Ga4BNP4 [Cm] by HSE06 -> lattice constant a 11.71 Å, lattice constant b 3.604 Å, lattice constant c 8.887 Å, density 4.316 g/cm³, mean distance to the nearest neighbour 2.060 Å, β of the conventional cell 118.7 °
Ca2HfIr3 [P63/mmc], (10-10) surface, 4.9 Å film by r²SCAN -> surface energy 1.4 J/m2
cobalt(II) antimonate [P-31m] by B3PW91 (remark: not the ground state) -> computed widest gap near the Fermi level 3.167 eV, computed gap between filled and empty levels 3.167 eV, largest spin moment on one atom 2.757 μB [expt.: CoSb2O6 (P42/mnm): optical gap 1.82 eV (powder, UV-visible spectroscopy), ordered moment 3.3 μB (powder, for Co, neutron diffraction)]
BiNiAu [F-43m], silver substituting for nickel, 1/8 substitution by PBEsol -> density of states within about 0.4 eV of the Fermi level 0.481 states/eV per atom
CdZn3S4 [R3m], (11-20) surface, 9.6 Å film by LDA (remark: doubtful: it includes the strain energy of another functional's geometry) -> surface energy 0.5 J/m2
Pt5Rh [P4/mmm] by PBEsol -> formation energy 0.0 eV/atom
(111) RhCa2 surface [Fm-3m], 11.8 Å thick by r2SCAN+D3(BJ)-ATM+SOC -> work function 2.6 eV
Zn3CoTi4 [P4/mmm] by r²SCAN (remark: doubtful: a missing or small moment may come from starting with too little spin, or none) -> density of states within about 0.4 eV of the Fermi level 0.838 states/eV per atom